First-principles data

## tetragonal Ta-W-Mo compound TaW<sub>4</sub>Mo<sub>4</sub>(100) in No. 139, film 14.2 angstroms in thickness
r2SCAN+SOC results
remark: doubtful: it includes the strain energy of another functional's geometry
surface energy γ: 3.91 J/m^2

## orthorhombic Ni<sub>4</sub>ZrTiHfSi<sub>4</sub> in No. 44
vdW-DF2 results
E<sub>mix</sub> (ref. Hf<sub>2</sub>ZrNi<sub>4</sub>Si<sub>4</sub> and Ti<sub>2</sub>ZrNi<sub>4</sub>Si<sub>4</sub>, both Immm): 3.982 meV/atom

## Cs<sub>2</sub>CrF<sub>6</sub> (cesium chromium fluoride), (110)-cut slab, with a thickness of about 13 Å
HSE results
net magnetic moment μ: 0.22 Bohr magnetons per atom

## Y2Pd12BiSb in I4/mmm
LDA (VWN) results
remark: doubtful: it includes the strain energy of another functional's geometry
E<sub>mix</sub> (ref. YPd<sub>6</sub>Sb and YPd<sub>6</sub>Bi, both P4/mmm): 0.261 meV/atom

## Zn2CdBeS2Te2 in Pm
HSE results
E<sub>mix</sub> (ref. Cd<sub>3</sub>BeS<sub>2</sub>Te<sub>2</sub> and Zn<sub>3</sub>BeS<sub>2</sub>Te<sub>2</sub>, both Pm): -1.608 meV/atom

## hexagonal NaGaSi (sodium gallium silicide) in No. 194, (11-20) facet, film 6.1 angstroms in thickness
HSE results
remark: doubtful: it includes the strain energy of another functional's geometry
surface energy γ: 0.94 J/m^2

## orthorhombic Ba-Sn-Bi compound Ba<sub>2</sub>SnBi<sub>2</sub>(001) in No. 71, film 10.2 angstroms in thickness
r²SCAN results
DOS near E<sub>F</sub> (about ±0.2 eV): 0.513 states/eV per atom

## Cs2SCl4Br2 in I4/mmm, Se substituting for Br, 1 in 8
r2SCAN+rVV10 results
net spin magnetic moment per cell: 1 μB
largest local spin magnetic moment μ<sub>spin</sub>: 0.453 μB

## Sr2CaIn2As4 in C2/m
GGA-PBEsol results
lowest zone-centre optic mode frequency (negative when imaginary): 41.96 cm⁻¹

## orthorhombic Mg-Au-In compound Mg<sub>3</sub>Au<sub>2</sub>In in No. 26, neutral In vacancy defect, relative to the pure elements, supercell of 24 atoms
PET-MAD-S 1.6 (machine-learned potential) results
E<sub>f</sub>: 0.65 eV

## tetragonal CsK<sub>3</sub>Ag<sub>4</sub>F<sub>12</sub> (cesium potassium silver fluoride) in No. 89
LDA results
atomic volume: 15.5 Å^3/atom

## tetragonal Mn<sub>2</sub>GaGe (manganese gallium germanide) in No. 107, (110) facet, film 7.7 angstroms in thickness
HSE03 results
workfunction: 4.27 eV

## trigonal Y-Rh-Al-Sn compound Y<sub>3</sub>RhAl<sub>3</sub>Sn<sub>2</sub> in No. 157, neutral Al antisite on the Y site, relative to the pure elements, supercell of 27 atoms
optB88-vdW results
remark: doubtful: it includes the strain energy of another functional's geometry
E<sub>f</sub>: 2.12 eV

## RbKCaH4 in I4mm
PET-OMAD-S (machine-learned potential) results
formation energy from the elements: -0.35 eV/atom

## orthorhombic Y-Sc-Ag compound YScAg<sub>4</sub> in No. 65
r2SCAN+rVV10 results
formation energy from the elements: -0.30 eV/atom

## tetragonal Sr<sub>2</sub>As (strontium arsenide) in No. 139, (100) facet, film 11.9 angstroms in thickness
PBEsol+D3(BJ) results
workfunction: 2.54 eV

## YSI, Cl replacing S in a sheet, 1 in every 12 substituted
PET-MAD-S 1.6 (machine-learned potential) results
substitutional energy: 0.13 eV

## FeCo4Ga5 in P4/mmm, (101) surface, 11.1 Å film
PET-OMat-S (machine-learned potential) results
surface energy γ: 1.99 J/m^2

## orthorhombic Rh-Cu-Al compound Rh<sub>4</sub>CuAl<sub>3</sub> in No. 47
optB86b-vdW results
DOS near E<sub>F</sub> (about ±0.4 eV): 0.407 states/eV per atom

## monoclinic Zn<sub>2</sub>CdSe<sub>2</sub>Te in No. 8
r²SCAN results
lattice parameter a: 13.92 angstrom
length of lattice vector b: 4.216 angstrom
lattice constant c: 12.00 angstrom

## rhombohedral Ru-Rh-Co compound Ru<sub>3</sub>Rh<sub>3</sub>Co(11-20) in No. 160, film 6.6 angstroms in thickness
MACE-MPA-0 (machine-learned potential) results
surface energy γ: 2.52 J/m^2

## hexagonal Mo<sub>3</sub>Ti<sub>3</sub>Ge<sub>2</sub>Si in No. 189
r2SCAN+SOC results
remark: doubtful: it includes the strain energy of another functional's geometry
formation energy from the elements: -0.55 eV/atom

## CsZnInCl6 in P312, (11-20) surface, 6.5 Å film
GGA-PBEsol results
ionization potential (IP): 7.47 eV

## tetragonal Co-Ni compound CoNi<sub>5</sub>(101) in No. 123, film 11.9 angstroms in thickness
HSE results
remark: doubtful: the cells may be in different spin or electronic states, so their differences needn't come from the stated change
DOS near E<sub>F</sub> (about ±0.2 eV): 0.273 states/eV per atom
degree of spin polarisation around E<sub>F</sub>: -19.08 %
largest local spin magnetic moment μ<sub>spin</sub>: 2.160 μB

## V5Ni in Cmmm
MACE-MPA-0 (machine-learned potential) results
isotropic shear modulus μ (Hill approximation): 57.27 GPa
polycrystalline Young's modulus (Hill): 156.1 GPa
ν<sub>VRH</sub>: 0.363
v<sub>L</sub> (polycrystal): 6.296 km s⁻¹
aggregate shear-wave velocity V<sub>S</sub>: 2.921 km s⁻¹
Θ<sub>D</sub> (elastic): 417.4 K

## CrAlSe3 in Cmc21
rev-vdW-DF2 results
direction-averaged hole mass m<sub>h</sub> (harmonic mean): 1.440 mₑ
largest local spin magnetic moment μ<sub>spin</sub>: 2.946 μB

## tetragonal Fe<sub>6</sub>Ga<sub>2</sub>N (iron gallium nitride) in No. 123, vanadium replacing Fe (12-fold site), 1 in every 24 substituted
r2SCAN+rVV10 results
remark: doubtful
DOS near E<sub>F</sub> (about ±0.4 eV): 0.557 states/eV per atom
degree of spin polarisation around E<sub>F</sub>: -43.30 %
net spin magnetic moment per cell: 54.14 μB
largest local spin magnetic moment μ<sub>spin</sub>: 2.777 μB

## monoclinic Ta-W compound TaW<sub>5</sub> in No. 12, neutral Ta antisite on the W site (site 1 of 3), 36-atom host supercell, Ta-rich regime
PET-MAD-S 1.6 (machine-learned potential) results
E<sub>f</sub>: -0.30 eV

## cubic Ba<sub>2</sub>ZrFeO<sub>6</sub> (barium zirconium iron oxide) in No. 225, La replacing Ba, 1 in every 6 substituted
HSE results
DOS near E<sub>F</sub> (about ±0.4 eV): 0.018 states/eV per atom

## rhombohedral Mg<sub>2</sub>ZnWO<sub>6</sub> (magnesium zinc tungsten oxide) in No. 146, Au replacing Mg (site 2 of 2), 1 in every 8 substituted
r2SCAN+rVV10 results
computed largest energy gap near the Fermi level: 1.479 eV
computed highest occupied to lowest unoccupied eigenvalue gap: 0.000 eV

## U2Ir2In in P4/mbm
GGA-PBEsol results
lattice parameter a: 7.598 angstrom
lattice constant c: 3.459 angstrom
experiment: a = 7.596 Å (X-ray diffraction)

## monoclinic Ba<sub>2</sub>CaPt<sub>7</sub>B<sub>2</sub> (barium calcium platinum boride) in No. 12
LDA results
DOS near E<sub>F</sub> (about ±0.4 eV): 0.245 states/eV per atom